crystal & space group & system & functional & remark & result & experiment \\
\hline
HfTi$_2$O$_6$ & C222 & at 1 GPa & PET-MAD-S 1.6 (machine-learned potential) & - & average volume per atom 20.9 Å^3/atom & - \\
ordered HfGe$_{0.5}$Si$_{0.5}$O$_4$ & C2/m & - & LDA & - & crystal density 7.875 g/cm^3; mean distance to the closest neighbouring atom 1.857 angstrom; cell parameter a 9.095 angstrom; b lattice parameter 5.953 angstrom; unit-cell edge length c 4.563 angstrom; β (conventional cell) 91.14 deg & - \\
3C-SiC & F-43m & - & PET-OMat-S (machine-learned potential) & - & B$_0$ 211 GPa & bulk modulus 225 GPa (zinc blende (3C, beta), quoted earlier experiment) \\
Al$_6$AsSb$_5$ & Cm & - & PBEsol & - & formation enthalpy -0.15 eV/atom & - \\
K2PO3F & Pnma & +2.4% uniaxial strain along [100], other dimensions held & r²SCAN & - & calculated VBM–CBM gap 5.24 eV & - \\
ordered Sc$_{0.6}$Al$_{0.4}$N & Immm & +4.5% shear strain between [100] and [001] & LDA & - & hole effective mass m$_h$* harmonically averaged over directions 0.406 m_0; E$_{strained}$ − E$_{unstrained}$ 8.154 meV atom⁻¹; shearing stress 5.967 GPa & - \\
Na3Cr6Ag2O12 & P-1 & - & PBE+U & - & maximum site-projected spin moment 2.960 Bohr magnetons & - \\
ordered Ge$_{0.25}$Si$_{0.75}$O$_2$ & C2 & -1.6% biaxial strain in the (001) plane & r²SCAN & - & calculated VBM–CBM gap 5.57 eV & - \\
TiMo$_2$SnS$_8$ & C2/m & +0.8% biaxial strain in the (001) plane & PET-OMat-S (machine-learned potential) & - & E$_{strained}$ − E$_{unstrained}$ 0.874 meV atom⁻¹; avg. in-plane stress (+ = tension) 0.825 GPa & - \\
CaZn5O6 & P3m1 & - & revPBE+D3(BJ) & - & formation enthalpy -1.55 eV/atom & - \\
Al$_{2}$LuO$_{6}$Y & Fm-3m, cubic & fixed LaYAl$_{2}$O$_{6}$ cell & PBEsol & - & hole effective mass m$_h$* harmonically averaged over directions 0.747 m_0 & - \\
ordered Sn$_{0.25}$Si$_{0.75}$ & R3m & - & PET-OMat-S (machine-learned potential) & without LO-TO splitting & highest optical phonon frequency at Γ 457 cm-1 & - \\
Ti$_2$AgCu$_3$ & P3m1 & - & PBEsol & - & average volume per atom 13.9 Å^3/atom & - \\
Ba$_2$YTaF$_{12}$ & C222 & +2% uniaxial strain along [010], other dimensions held & PET-OMat-S (machine-learned potential) & - & E$_{strained}$ − E$_{unstrained}$ 1.822 meV atom⁻¹; uniaxial stress (+ tensile, − compressive) 1.794 GPa & - \\
Hf3ZrTa2N6 & C2 & +2.4% uniaxial strain along [001] & PET-OMAD-S (machine-learned potential) & - & E$_{strained}$ − E$_{unstrained}$ 6.358 meV atom⁻¹; uniaxial stress (+ tensile, − compressive) 7.583 GPa & - \\
Y$_3$AlN$_4$ & P$\bar{4}$3m & - & PBEsol & - & crystal density 4.608 g/cm^3; mean distance to the closest neighbouring atom 2.076 angstrom; cell parameter a 5.014 angstrom; Y-site bond length averaged over the 4 nearest neighbours 2.244 angstrom & - \\